Calculated properties

Within r²SCAN+D3(BJ), ordered Hf0.25Zr0.5Ti0.25O2 [No. 121] ((001) biaxial strain, ε = +1%) is found to have a volume of 11.1 Å³ per atom.

Hf3Cu2 [No. 139] (under 4 GPa) was studied in r²SCAN, where its volume equals 17.3 Å³ per atom.

Within HSE06, Zr2Fe2Al [No. 71] (+3% axial strain along [100] at fixed cross-section) (remark: without LO-TO splitting) is found to have a highest zone-center phonon of 319 cm⁻¹.

ordered Mg0.5Cd0.25Zn0.25S [No. 121] was studied in r²SCAN, where its lattice constant a equals 5.670 Å, its lattice constant c equals 11.18 Å, its density equals 3.276 g/cm³ and its mean distance to the nearest neighbour equals 2.396 Å.

In the lab, unstrained AuSn (P63/mmc) shows a volume of 22.35 Å³/atom (diffraction). delta-AuSn [P63/mmc] (-1.2% biaxial strain in the (0001) plane) was studied in r²SCAN+D3(BJ), where its volume equals 22.1 Å³ per atom.

Hf4P [No. 221] was studied in MACE-MPA-0 (machine-learned potential), where its longitudinal speed of sound in a polycrystal equals 4.388 km/s, its transverse speed of sound in a polycrystal equals 2.238 km/s and its elastic Debye temperature equals 265.9 K.

Cr3Co4Zn [No. 166] was studied in GAM, where its computed band gap equals 0.00 eV.

Within r²SCAN, CaMg2In2N4 [No. 8] (remark: doubtful) is found to have a static dielectric constant of 24.9.

Within BEEF-vdW, ordered Sr0.5Ca0.5NbB4 [No. 71] is found to have a formation energy of -0.46 eV per atom.

Within optB88-vdW, Ti2MoSb [No. 123] is found to have a volume of 17.6 Å³ per atom.

ordered BeSe0.5Te0.5 [No. 115] was studied in LDA, where its computed band gap equals 1.68 eV.

Rb2CdF2I2 [No. 139] ((001) biaxial strain, ε = -1%) was studied in r²SCAN, where its strain normal to the (001) plane equals 0.601 %.

TaAs [I41md] (+1.5% uniaxial strain along [001]) was studied in AM05, where its volume equals 17.1 Å³ per atom.

Nb3VS10 [No. 6] was studied in r²SCAN+D3(BJ) (remark: without LO-TO splitting), where its highest zone-center phonon equals 538 cm⁻¹.

Within PET-MAD-S 1.6+D3(BJ) (machine-learned potential), Fr3HBrCl [No. 12] is found to have a formation energy of -1.44 eV per atom.

Within r²SCAN, pyrite-type GeN2 [No. 205] ((001) biaxial strain, ε = +1%) is found to have a lowest optical phonon at the zone centre (negative if imaginary) of 220.6 cm⁻¹, a mean electronic relative permittivity of 6.843 and a long-wavelength refractive index (mean over directions) of 2.616.

When NbSe2 (P63/mmc) is measured, the volume is 21.44 Å³/atom (diffraction). Within SCAN+rVV10, 2H-niobium(IV) selenide is found to have a volume of 22.4 Å³ per atom.

NaAg2ScCl6 [No. 148] (+2% axial strain along [1-100] at fixed cross-section) was studied in DD-r²SCANH (remark: doubtful: differences from other cells or methods may come from unequal k-meshes, smearings or other settings), where its computed band gap equals 6.03 eV.

Within AM05, ordered AlP0.25As0.5Sb0.25 [No. 111] (+2.4% axial strain along [110] at fixed cross-section) is found to have a computed smallest direct gap of 0.545 eV.

TiNiGe [P-6m2] (on the lattice of TiIrGe) was studied in MS-B86bl (remark: doubtful), where its largest spin moment on one atom equals 0.151 μB.

Within rVV10, Sr2KTl3O4 [No. 8] is found to have a hole mass (harmonic mean over directions) of 0.629 m_e, a shear modulus (Hill average) of 16.74 GPa, a Young's modulus (Hill average) of 43.58 GPa, a highest zone-centre vibration of the computed cell of 405.1 cm⁻¹, an energy of mixing from SrTl2O2 and SrK2O2 in the R-3m structure of -61.70 meV/atom and a Poisson's ratio (Hill average) of 0.302.

Within r²SCAN, Pt2Mo-type MoNi2 [Immm] (-1.5% biaxial strain in the (001) plane) is found to have a lowest optical phonon at the zone centre (negative if imaginary) of 164.5 cm⁻¹.

MgLa2InN [P4/mmm] was studied in PET-OMat-S (machine-learned potential) (remark: without LO-TO splitting), where its highest zone-center phonon equals 303 cm⁻¹.

Within HSE06, La8AgAuAl2 [I4/mmm] (remark: doubtful: the cells may differ in a second way, such as a distortion that only some of them made, so their differences needn't come from the stated change) is found to have a highest zone-centre vibration of the computed cell of 224.6 cm⁻¹.

ordered In0.25Ga0.625Al0.125As [No. 156] was studied in GGA-PBEsol, where its shear modulus (Hill average) equals 34.99 GPa, its Young's modulus (Hill average) equals 88.79 GPa, its elastic constant C11 equals 114.1 GPa, its elastic constant C12 equals 43.69 GPa, its elastic constant C13 equals 30.93 GPa and its elastic constant C33 equals 137.5 GPa.

ordered Sc0.5In0.25Al0.25N [No. 65] was studied in LDA (remark: doubtful), where its electron effective mass equals 0.26 electron masses.

Within GGA-PBEsol, RuCo2NiSi8 [No. 123] ((001) plane strained biaxially by +3%, remaining dimensions unchanged) is found to have a phonon-limited resistivity at 300 K of 57.4 μΩ cm.

Within GGA-PBEsol, Ni3Cu2Ge [No. 65] is found to have a lattice constant a of 3.675 Å, a lattice constant b of 10.83 Å, a lattice constant c of 3.350 Å, a density of 9.363 g/cm³ and a mean distance to the nearest neighbour of 2.451 Å.

LaRhP [No. 109] was studied in PET-OMat-S (machine-learned potential), where its lowest optical phonon at the zone centre (negative if imaginary) equals 73.10 cm⁻¹.

Within TM, TaVSi2 [No. 10] is found to have a volume of 14.1 Å³ per atom.

Within LDA, NiSn2 [No. 225] is found to have a volume of 19.5 Å³ per atom.

K6O2Se [No. 162] was studied in GGA-PBEsol, where its volume equals 31.3 Å³ per atom.